- rhombohedral BiI$_3$ in R-3: HSE06+D3(BJ) calculated minimum direct band gap 3.019 eV [observed: smallest direct gap = 1.96 eV (single crystal, spectroscopic ellipsometry)]
- Pt$_2$Nb(010) in Immm, 9.9 Å thick layer: DFT-PBE electronic DOS in a window of about ±0.2 eV centered on the Fermi energy 0.895 states/eV per atom
- Ir$_6$MoTi$_5$ in Pm, neutral hydrogen at an interstitial site, vs. pure elements, 24 atoms/cell: DFT-PBE (remark: doubtful: it includes the strain energy of another functional's geometry) defect formation energy 0.1 eV
- zincblende GaP in F-43m: GLLB-SC hole effective mass (harmonic mean over directions) 0.240 m_0 [observed: hole mass = 0.5 m_e (mean value)]
- InGaZnO4 in R3m, neutral O vacancy (next to 1 Ga and 3 Zn), 28-atom cell, from the pure elements: SevenNet-l3i5 (machine-learned potential) defect formation energy 4.4 eV
- AlInSb$_2$ in R3m, germanium on the aluminum site, +0.75% biaxial strain in the (0001) plane (cubic {111}), 1 in 7 substituted: PET-MAD-S 1.6 (machine-learned potential) substitution energy 1.0 eV
- SnHfO$_4$ in P-4m2, vanadium on the tin site, 1 in every 4 substituted: DFT-PBE substitution energy -1.6 eV
- NbTiO$_4$ in Cmmm: DFT-PBEsol cell parameter a 6.621 Å, unit-cell edge length b 6.755 Å, lattice constant c 2.956 Å, crystal density 5.144 g/cc, average nearest-neighbor distance ⟨d$_{NN}$⟩ 1.982 Å, closest atom–atom distance 1.970 Å
- MgCuF3 in Pm-3m: DFT-PBEsol cell parameter a 3.850 Å, crystal density 4.216 g/cc, average nearest-neighbor distance ⟨d$_{NN}$⟩ 2.084 Å, average distance between Cu and its 12 nearest neighbours 2.722 Å
- NiPdSeTe in P3m1: DFT-PBE electronic DOS in a window of about ±0.2 eV centered on the Fermi energy 0.598 states/eV per atom, ⟨v$_F$⟩ 4.264 10⁵ m/s
- Pt3PdGeSi3 in Pm: DFT-PBEsol electronic DOS in a window of about ±0.4 eV centered on the Fermi energy 0.267 states/eV per atom
- ZnMgO$_2$ in P3m1, nickel on the zinc site, 1 in every 9 substituted: RPBE (remark: doubtful: it includes the strain energy of another functional's geometry) substitution energy 2.4 eV
- ilmenite-type MnNiO3 in R-3, (0001) surface, 18.2 Å film: DFT-PBE (remark: not the ground state; doubtful) valence band maximum below the vacuum level 5.0 eV
- hexagonal LaCl$_3$, neutral oxygen at an interstitial site, 24-atom supercell: DFT-r2SCAN maximum change in position of a host atom 0.814 Å
- Mo$_2$WS$_6$ in Cm, nanosheet, 1 monolayer: r2SCAN+D3(BJ) conduction band minimum below the vacuum level 4.4 eV
- AlInP$_2$(010) in Pmc2$_1$, 20.8 Å thick layer: HSE06@PBE (remark: doubtful: the step to a band edge, which was taken from another method's bands, may not hold here) calculated minimum direct band gap 2.441 eV [observed: Al0.5In0.5P (alloy, F-43m): smallest direct gap = 2.69 eV (film, 5 K)]
- ZrHfLaNaO$_6$ in I-4: DFT-PBEsol volume 13 Å^3/atom
- L10 PdAu in P4/mmm: EAM (force field) bulk elastic modulus 177 GPa
- MnBe$_3$(111) in Pm-3m, 7.4 Å thick layer: DFT-r2SCAN electronic DOS in a window of about ±0.2 eV centered on the Fermi energy 0.432 states/eV per atom, degree of spin polarisation around E$_F$ -23.18 %, largest single-site spin moment (m$_{max}$) 2.164 μ_B
- NbNBr in P3m1: DFT-PBE electronic DOS in a window of about ±0.4 eV centered on the Fermi energy 0.476 states/eV per atom
- In$_4$PAs$_2$Sb in Pm, neutral indium vacancy (next to 3 As and 1 Sb), vs. pure elements, 32 atoms/cell: PBE+D3 (remark: doubtful: it includes the strain energy of another functional's geometry) defect formation energy 1.5 eV
- CoAsP in P21, (100) surface, 15.6 Å film: DFT-PBE work function Φ 5.0 eV
- ZrHfSc$_2$Y$_2$O$_{10}$ in Cm: DFT-r2SCAN formation energy from the elements -3.9 eV per atom
- PtS$_2$ in P-3m1, nanosheet, 1 monolayer: PET-OMat-S+D3(BJ) (machine-learned potential) cleavage energy E$_{cl}$ 0.6 J/m²